Calculated properties

NbRhCo₂Ni₂ (#44); DFT (PBEsol); volume 12 A^3/atom
Mg2Si2PSb3 (C2); mBEEF; electron effective mass m* 0.32 m₀
SrPb₃O₄ (#107); DFT (LDA) (remark: doubtful: it relaxed to a cell whose proportions differ from the given one's by over 8%); hole effective mass mh* harmonically averaged over directions 0.790 m₀; highest Γ-point phonon frequency of the simulation cell 440.4 1/cm; PbO–SrO mixing energy (P4/nmm endmembers as reference) 7.642 meV/atom
LaInF₆ (#148); SevenNet-l3i5 (machine-learned potential); volume 21 A^3/atom
Nb₂Mo (#123); hybrid DFT (HSE06); density of states N(E) averaged over approximately EF ± 0.4 eV 0.799 states/eV per atom; highest Γ-point phonon frequency of the simulation cell 258.1 1/cm
GaAl₂N₃ (#44), at 12 GPa; DFT (LDA); calculated lowest direct band-gap energy E_dir 3.407 eV; vs measured: GaAl2N3 (alloy, P63mc): band gap = 4.87 eV (film, optical transmittance and reflectance)
delafossite ScCuO2 (R-3m); DD-PBE0; calculated VBM–CBM gap 3.6 eV; vs measured: optical gap = 3.88 eV (3-layer polytype, powder, UV-vis absorption spectra)
CdHg₃SSe₃ (#6); DFT (r2SCAN); calculated VBM–CBM gap 0.0 eV
BaScCuTe3 (Cmcm); DFT (r2SCAN); wavenumber of the lowest-lying optical phonon at the Brillouin zone centre (negative if imaginary) 43.72 1/cm; mean phonon thermal conductivity κph at a temperature of 300 K 1.675 W/m-K; average κL at room temperature (isotopically pure) 1.685 W/m-K
Ti₂Mo₂Pt (#139); PET-OMat-S (machine-learned potential); elastic constant C44 82.16 GPa; ν_VRH 0.318; polycrystalline longitudinal sound velocity 5.434 km s⁻¹; speed of sound (shear waves, polycrystal) 2.807 km s⁻¹; Debye temperature (elastic) 373.1 K
4H-SiC (#186), +1.5% biaxial strain in the (10-10) plane; DFT (r2SCAN); volume 11 A^3/atom; vs measured: unstrained SiC (R3m): volume = 10.35 Å³/atom (diffraction)
Ag₂HgSnSTe₃ (#8), at 2 GPa; DFT (r2SCAN); volume 30 A^3/atom
MgTiPdIn (P4mm), on the lattice of MgTiCuIn; DFT (r2SCAN); 300 K lattice-scattering resistivity in the basal plane 48.28 micro-ohm cm; c-axis electron-phonon resistivity at room temperature 34.76 micro-ohm cm; λe-ph 0.628; 300 K electron mean free path 4.603 nm
PbAl₂O₄ (#182); DFT (r2SCAN); wavenumber of the lowest-lying optical phonon at the Brillouin zone centre (negative if imaginary) -134.0 1/cm
Y₃Ru₂Ni (#123), +1% biaxial strain in the (110) plane; hybrid DFT (HSE06) (remark: without LO-TO splitting); maximum zone-center phonon frequency (no LO-TO splitting) 214 1/cm
In₅AlP₆ (#25); DFT (r2SCAN); volume 25 A^3/atom
Cd2PtAg (P4/mmm); WC; calculated VBM–CBM gap 0.0 eV
Gd3CoSn (Pm-3m); DFT (r2SCAN); bulk modulus B0 57 GPa
FrKF₂ (#166), -3.6% biaxial strain in the (0001) plane; DFT (PBEsol) (remark: without LO-TO splitting); maximum zone-center phonon frequency (no LO-TO splitting) 257 1/cm
Y₃Rh₂In (#123); DFT (LDA); density of states N(E) averaged over approximately EF ± 0.2 eV 0.536 states/eV per atom
SnHfSi₂O₇ (#5); DFT (r2SCAN); mass density 5.548 g cm⁻³; average distance from each atom to its closest neighbor 1.723 angstrom; cell length a 7.013 angstrom; b 8.669 angstrom; c lattice constant 4.661 angstrom; interaxial angle β in the conventional cell 100.5 °
GaAlAs2 (C2/m); DFT (PBEsol); volume 23 A^3/atom
InGa₃PSb₃ (#156); DFT (PBEsol); density of states N(E) averaged over approximately EF ± 0.2 eV 0.083 states/eV per atom
ZrTi₃Ag₄In₄ (#215); DFT (PBEsol); bulk modulus B0 101 GPa